Simulation summary

anatase (TiO₂), at a pressure of 4.5 GPa by LDA → calculated Eg^dir 2.391 eV [measured: TiO2 (anatase, I41/amd) at ambient pressure: smallest direct gap 3.5 eV]
KLaS₂ (R3̄m) by HSE06@PBE → calculated Eg^dir 3.841 eV
Cs₃Bi (Fm3̄m) by GW (G₀W₀@LDA) → calculated Eg^dir 1.350 eV
beta-cristobalite SiO₂ (I4̄2d), +2% (001) biaxial strain, out-of-plane dimension fixed by HSE06@PBE → calculated Eg^dir 7.481 eV [measured: unstrained SiO2 (P42/mnm): optical gap 8.75 eV (single crystal, 290 K, optical absorption threshold)]